Calculated properties

crystal, symmetry, functional, result, observed
rhombohedral SrIr3Si7, "R-3c, no. 167", DFT (r2SCAN), bulk modulus B 171 GPa, -
cubic FeN, "F-43m, no. 216", DFT (r2SCAN), shear modulus of elasticity 60.9 GPa; Young's modulus of elasticity 163 GPa; Poisson's ratio 0.34; mass density 5.30 g cm⁻³; bulk modulus B 168 GPa; universal elastic anisotropy (AU) 0.47, FeN (P63/mmc): bulk modulus 198 GPa (synchrotron powder XRD in a diamond anvil cell)
tetragonal NaBa4Al2B8O18Br3, "P42nm, no. 102", DFT (r2SCAN), magnitude of e²qQ/h at the Ba site 49.7 MHz; highest ν_NQR(Ba) 28.5 MHz; electric field gradient (EFG) Vzz at aluminum nuclei -0.50 ×10²¹ V/m²; Al quadrupolar asymmetry parameter ηQ 0.02; magnitude of e²qQ/h at the Al site 1.79 MHz; highest ν_NQR(Al) 0.537 MHz, -
SrPd4SbAs2, P4/mmm, DFT (r2SCAN), DOS at EF with SOC 0.42 per eV per atom, -
Y9C4OI8, Pmmn, r2SCAN+rVV10, Drude plasma energy ħΩ_p 1.24 eV; root-mean-square Fermi velocity 2.55 ×10⁵ m/s; ρλ 92.2 ×10⁻¹⁶ Ω m²; minimum unscreened plasma frequency 0.17 eV; ħω_p (max) 1.95 eV; product of resistivity and electron mean free path along the most favourable axis 41.7 ×10⁻¹⁶ Ω m², -
tetragonal ZrTi2Ga2, "P4/mbm, no. 127", DFT (r2SCAN), magnitude of e²qQ/h at the Ti site 18.5 MHz; highest ν_NQR(Ti) 3.93 MHz; electric field gradient (EFG) Vzz at gallium nuclei 6.39 ×10²¹ V/m²; Ga quadrupolar asymmetry parameter ηQ 0.47; magnitude of e²qQ/h at the Ga site 26.4 MHz; highest ν_NQR(Ga) 13.7 MHz, -
monoclinic Ac4AuS7, "C2/m, no. 12", r2SCAN+rVV10, mean Bader effective charge QB of Au 0.20 e; mean Bader effective charge QB of Ac 2.09 e; mean Bader effective charge QB of S -1.22 e, -
orthorhombic Ba2GaAsTe5, "Pnma, no. 62", r2SCAN+rVV10, magnitude of e²qQ/h at the Ga site 11.9 MHz; highest ν_NQR(Ga) 6.53 MHz; electric field gradient (EFG) Vzz at arsenic nuclei -9.93 ×10²¹ V/m²; As quadrupolar asymmetry parameter ηQ 0.50; magnitude of e²qQ/h at the As site 74.7 MHz; highest ν_NQR(As) 38.9 MHz, -